Calculated properties

barium monogermanide (BaGe) (P-1, triclinic) / HSE06 hybrid DFT / average volume per atom 31 Å³/atom; vs lab value: BaGe (Cmcm): volume 32.45 Å³/atom (diffraction)
CuNCO (Cm, monoclinic) / rVV10 / average volume per atom 13 Å³/atom
Ag2Al (Cmcm, orthorhombic) / r2SCAN meta-GGA / average volume per atom 16 Å³/atom
La3Y2LuO9 (P3m1, trigonal) / r2SCAN meta-GGA / average volume per atom 15 Å³/atom
carbon dioxide (CO2) (P42/mnm, tetragonal) / rVV10 (remark: doubtful: two programs disagree under rVV10) / average volume per atom 14 Å³/atom; vs lab value: CO2 (Pa-3): volume 14.82 Å³/atom (150 K, diffraction)
RuWMoO8 (Cm, monoclinic), biaxial ε∥ = +1.5%, (100) plane / MACE-MPA-0 (machine-learned potential) / average volume per atom 14 Å³/atom
SmSF (R-3m, rhombohedral) / SevenNet-0 (machine-learned potential) / average volume per atom 21 Å³/atom; vs lab value: SmSF (P4/nmm): volume 17.29 Å³/atom (diffraction)
Cs2CdSbH (P21/m) / PET-OMat-S (machine-learned potential) / average volume per atom 40 Å³/atom
TiW2Al2 (P4/mbm, tetragonal) / HSE12 / average volume per atom 15 Å³/atom
LaPtPb2Si (I4mm, tetragonal), under uniaxial strain of +1.2% in the [110] direction / PET-OMAD-S (machine-learned potential) / average volume per atom 24 Å³/atom
Mg2RuCu (P4/mmm, tetragonal), biaxial ε∥ = +3%, (110) plane / HSE06 hybrid DFT / average volume per atom 15 Å³/atom
C4MnNS5 (C2/c, monoclinic), pressurized to 2 GPa / r2SCAN+rVV10 / average volume per atom 19 Å³/atom
coesite (SiO2) (C2/c) / PET-MAD-S 1.6 (machine-learned potential) / average volume per atom 11 Å³/atom; vs lab value: volume 12.71 Å³/atom (diffraction)
CdHg3S4 (Pmm2, orthorhombic) / HSE06 hybrid DFT / average volume per atom 26 Å³/atom
In3BN2P2 (P3m1), at 6 GPa / TM / average volume per atom 16 Å³/atom
C6H16ClN (P31c, trigonal), pressurized to 1.5 GPa / r2SCAN+D3(BJ) / average volume per atom 8 Å³/atom; vs lab value: C6H16ClN (P31c) at ambient pressure: volume 8.60 Å³/atom (120 K, diffraction)
NbRh2Al5 (Cm, monoclinic) / GGA-PBEsol / average volume per atom 15 Å³/atom
LiBa4Ta3O12 (Im-3m, cubic) / GGA-PBEsol / average volume per atom 14 Å³/atom; vs lab value: LiBa4Ta3O12 (P63mc): volume 13.91 Å³/atom (diffraction)
RuPtAl2 (Pmmm, orthorhombic), P4/mmm ordering, 33% unlike pairs / GGA-PBEsol / average volume per atom 14 Å³/atom
Hf3Ta2TiN6 (P3m1, trigonal) / GGA-PBEsol / average volume per atom 11 Å³/atom
SrAg2SeTe (P3m1, trigonal), biaxial ε∥ = +3%, (10-10) plane / rev-vdW-DF2 / average volume per atom 28 Å³/atom
Hf5W2 (R-3m, rhombohedral) / GGA-PBEsol / average volume per atom 19 Å³/atom
Ti6Cr7 (R-3m, rhombohedral) / GGA-PBEsol / average volume per atom 14 Å³/atom
hexagonal cesium trichlorovanadate(II) (P63/mmc, hexagonal) / r2SCAN meta-GGA / average volume per atom 28 Å³/atom; vs lab value: volume 26.79 Å³/atom (diffraction)